DFT results

With PBEsol, we obtain for Sc2ZrN3 (#71) a shear modulus μ of 176 GPa and a modulus of elasticity of 422 GPa. Calculations on Cu2CdSnTe2S2 (C2) (gap: own, wavelength: 365, period: 100, width: 30, height: 150) with Meep, on r²SCAN+rVV10 yield a polarization extinction ratio (PER) of the wire grid at 365 nm of 18.3 dB and a transmittance of the wire-grid polariser at a wavelength of 365 nm of 72 %. Calculations on r-TiAl2 with r2SCAN yield a ρ(300 K) of 16.8 μΩ·cm. Calculations on Sr8Bi5Cl (I-4) with HSE06 yield a computed minimum direct band gap of 0.90 eV. Calculations on NiTcSb2O6 (#15) with r²SCAN+U (remark: the magnetic order is undecided) yield a largest atomic magnetic moment of 1.71 μB, a magnetisation μ_0M of 0.00 T and an energy change from FM to the most stable non-FM ordering of -25 meV per magnetic atom. With PBEsol, we obtain for the (210) surface of ZrCu4Ag (F-43m) a surface energy σ of 2.03 J m-2. With an index that was given by hand, we obtain for InAl2P3 (#9) (gap: HSE06, wavelength: 193, period: 100, width: 30, height: 150) (remark: with an index that was given by hand) a polarization extinction ratio (PER) of the wire grid at 193 nm of 19.2 dB, a transmittance of the wire-grid polariser at a wavelength of 193 nm of 38 %, an optical constant n of the film at a wavelength of 193 nm of 1.38 and a thin-film extinction coefficient (k) at λ = 193 nm of 2.90. With r2SCAN, we obtain for Sr2LaNbO6 (#14) a cell volume per atom of 15.1 Å3/atom. Calculations on GeVO4 (I41/amd) with r2SCAN (remark: the magnetic order is undecided) yield a magnetic moment per atom of 0.17 μB per atom. Calculations on chalcopyrite CdSnAs2 with r²SCAN+rVV10 yield a visible light transmittance of a film 10 nm thick of 36 %, a LSPR quality factor −ε′/ε″ (λ = 532 nm) of 0.00, a R(532 nm) of 36 % and a 532 nm reflectivity contrast between light polarizations of 2 points. With r2SCAN, we obtain for ZrCu4Si3 (#123) a compression modulus of 147 GPa. Calculations on ordered Mg0.75Zn0.25O (#31) (temperature: 300, mass of: Zn, mass: 24.3) with Boltzmann equation in the hybrid HSE06, with Zn's mass set to 24.3 yield a relative coherence contribution to the lattice thermal conductivity at 300 K (BTE, HSE06, mass of one element modified) of 1.00 %, a Γ_4ph/Γ_total of heat-carrying modes (300 K, BTE, HSE06, modified mass for one element) of 5.3 %, a phonon mean free path at 50% cumulative lattice thermal conductivity at 300 K (BTE, HSE06, one element's mass changed) of 81.5 nm, an a-axis lattice thermal conductivity at 300 K (BTE, HSE06, atomic mass of one element modified) of 71.74 W/(m K), a HSE06 phonon thermal conductivity in the b direction at 300 K from Boltzmann transport theory with one element's mass artificially altered of 73.25 W/(m K) and a HSE06 phonon thermal conductivity in the c direction at 300 K from the Boltzmann transport equation with the mass of one atomic species changed of 82.36 W/(m K). With r²SCAN+rVV10 with the gap of HSE06, with independent particles, we obtain for ZnBe2Te3 (Cc) a thin-film extinction coefficient (k) at λ = 365 nm of 0.02 and an optical constant n of the film at a wavelength of 365 nm of 3.34. Calculations on Na3BP2 (#14) with r2SCAN yield a lattice thermal conductivity along the a axis at 300 K from the Boltzmann transport equation with r2SCAN of 0.93 W/(m K), a r2SCAN lattice thermal conductivity κ_L in the b direction at 300 K from the phonon Boltzmann equation of 0.87 W/(m K), a c-axis lattice thermal conductivity at 300 K from the Boltzmann transport equation with r2SCAN of 1.18 W/(m K), a mean free path above which phonons carry half of the heat at 300 K (Boltzmann transport, r²SCAN) of 9.2 nm, a Tr(κ_L)/3 of the isotopically pure material at 300 K (BTE, r2SCAN functional) of 1.00 W/(m K) and a four-phonon (4ph) share of scattering among the phonons responsible for heat transport at 300 K from the Peierls–Boltzmann equation in r2SCAN of 22.8 %. Calculations on MgHfO3 (#161) with r2SCAN yield a high-frequency dielectric constant ε_∞ (r2SCAN) of 3.84. When Sr2Nb5O9 (P4/mmm) is measured, the volume is 12.90 Å³/atom (293 K, diffraction). With r²SCAN+rVV10, we obtain for Sr2Nb5O9 (P4/mmm) a cell volume per atom of 12.9 Å3/atom.